Formula & Symmetry & Case & Method & Remark & Result & observed \\
\hline
monoclinic ordered PbSnTe$_{0.5}$S$_{0.5}$Se & Pm & - & HSE06 & - & ΔE$_{mix}$ vs. P21/m PbSnSSe and P21/m PbSnTeSe 14.28 meV atom⁻¹ & - \\
orthorhombic ordered Sn$_{0.125}$Ge$_{0.25}$Si$_{0.625}$ & Pmm2 & -3.6% biaxial strain in the (100) plane, other dimensions held & r2SCAN & - & min. optical phonon freq. at Γ (imag. as negative) 67.56 1/cm & - \\
BaCa2PAs & P4mm & - & PET-MAD-S 1.6 (machine-learned potential) & without LO-TO splitting & highest phonon wavenumber at q = 0 (without LO–TO splitting) 314 1/cm & - \\
tetragonal Al$_{6}$P$_{5}$As & P$\bar{4}$m2 & - & r2SCAN & - & lattice constant a 3.895 Å; c-axis lattice parameter 16.50 Å; theoretical density 2.598 g/cm^3; mean nearest-neighbour distance 2.380 Å; minimum first-shell distance around As 2.431 Å; distance from arsenic to the furthest atom in its first coordination sphere 2.431 Å & - \\
tetragonal ordered AuMg$_{0.5}$Zn$_{0.5}$ & P4/mmm & - & PBEsol & - & cell volume per atom 16.2 Å^3/atom & - \\
Heusler MgNi$_{2}$Sb & - & - & HSE06 & - & ΔE$_{f}$ -0.35 eV/atom & - \\
tetragonal V$_{8}$Pd & I4/mmm & at 1.5 GPa & MEAM (force field) & - & min. optical phonon freq. at Γ (imag. as negative) 133.9 1/cm & - \\
Ba2SrV2O8 & R-3m & - & AK13 & - & CBM effective mass 3.13 mₑ & - \\
tetragonal MnIr$_{2}$Al$_{3}$ & P4/mmm & - & PET-OMat-S (machine-learned potential) & - & cell volume per atom 13.4 Å^3/atom & - \\
monoclinic strontium pyroniobate & C2/m & - & r2SCAN & - & calculated lowest direct band-gap energy E$_{dir}$ 4.745 eV & Sr2Nb2O7 ((110) layered perovskite, Cmc21): band gap 4.1 eV \\
rhombohedral ordered Hg$_{0.2}$Zn$_{0.8}$Te & R3m & -1.5% uniaxial strain along [1-100] & vdW-DF-C09 & - & cell volume per atom 29.0 Å^3/atom & - \\
β-GaS & P63/mmc & -2.25% uniaxial strain along [0001] & HSE06+D3(BJ) & - & calculated bandgap 2.24 eV & unstrained GaS (P63/mmc): band gap 2.5 eV \\
C15 TiCo$_{2}$ & Fd$\bar{3}$m & +3% biaxial strain in the (110) plane & PBEsol & without LO-TO splitting & highest phonon wavenumber at q = 0 (without LO–TO splitting) 372 1/cm & - \\
trigonal ZrMoSe$_{3}$Te & P3m1 & +0.5% biaxial strain in the (0001) plane & r²SCAN+rVV10 & - & calculated bandgap 0.00 eV & - \\
tetragonal ordered Hf$_{0.5}$Zr$_{0.5}$O$_{2}$ & I4$_{1}$/a & - & HSE06+BSE & - & RI at 589 nm (incl. excitons) 2.268 & - \\
monoclinic Ca$_{2}$CdI$_{6}$ & C2/m & - & rVV10 & - & bulk elastic modulus 17 GPa & - \\
orthorhombic ordered Zn$_{0.5}$Cd$_{0.25}$Hg$_{0.25}$S$_{0.75}$Se$_{0.25}$ & Amm2 & +2.25% biaxial strain in the (100) plane & ωB97X & - & calculated lowest direct band-gap energy E$_{dir}$ 5.781 eV; energy difference ΔE with respect to the unstrained lattice 7.634 meV atom⁻¹; mean in-plane normal stress in the tension-positive convention 2.666 GPa & - \\
tetragonal NaInGeO$_{4}$ & I$\bar{4}$ & - & PBEsol & - & ΔE$_{f}$ -1.67 eV/atom & - \\
rhombohedral Sc$_{2}$Zr$_{3}$Zn$_{2}$ & R3m & - & r2SCAN & - & theoretical density 5.664 g/cm^3; mean nearest-neighbour distance 2.826 Å; lattice constant a 4.823 Å; c-axis lattice parameter 21.59 Å; average distance from the Sc site to the atoms in its nearest-neighbour shell 3.158 Å & - \\
CdCN2 & R-3m & -0.75% uniaxial strain along [11-20] & PET-OMat-S (machine-learned potential) & - & cell volume per atom 13.7 Å^3/atom & unstrained CdCN2 (R-3m): volume 13.10 Å³/atom (diffraction) \\
rhombohedral ScInSb$_{2}$S$_{6}$ & R3m & +3% biaxial strain in the (0001) plane, other dimensions held & rVV10 & without LO-TO splitting & highest phonon wavenumber at q = 0 (without LO–TO splitting) 285 1/cm & - \\
tetragonal WO3 & P4/ncc & +2% biaxial strain in the (001) plane & HSE06 & - & cell volume per atom 14.1 Å^3/atom & unstrained WO3 (P4/ncc): volume 13.74 Å³/atom (diffraction) \\
wurtzite aluminum nitride & P6$_{3}$mc & - & r²SCAN+D3(BJ) & - & cell volume per atom 10.3 Å^3/atom & volume 10.43 Å³/atom (diffraction) \\
orthorhombic Mo$_{2}$PtCu & Pmm2 & - & PBEsol & - & bulk elastic modulus 266 GPa & - \\
hexagonal quicklime & P6$_{3}$/mmc & +0.75% biaxial strain in the (0001) plane & LDA & - & cell volume per atom 13.2 Å^3/atom & unstrained CaO (Fm-3m): volume 13.92 Å³/atom (298 K, diffraction) \\
tetragonal YRhPO & P4/nmm & - & PBEsol & without LO-TO splitting & highest phonon wavenumber at q = 0 (without LO–TO splitting) 505 1/cm & - \\
monoclinic Ca$_{2}$Ge$_{3}$ & C2/m & - & PET-OMat-S (machine-learned potential) & - & cell volume per atom 24.8 Å^3/atom & - \\
RbC2N2Br & C2/m & - & M08-HX & - & calculated bandgap 8.76 eV & - \\
BaN6 & Fddd & - & r2SCAN & - & cell volume per atom 17.2 Å^3/atom & - \\
rhombohedral AuRhSe$_{2}$ & R$\bar{3}$m & - & rSCAN & - & calculated bandgap 0.38 eV & - \\
orthorhombic GaAl$_{2}$N$_{3}$ & Imm2 & - & HSE06 & - & calculated lowest direct band-gap energy E$_{dir}$ 4.598 eV & GaAl2N3 (alloy, P63mc): band gap 4.87 eV (film, optical transmittance and reflectance) \\
Ir4P4Te3S & R3 & +3% biaxial strain in the (0001) plane & PBEsol & without LO-TO splitting & highest phonon wavenumber at q = 0 (without LO–TO splitting) 383 1/cm & - \\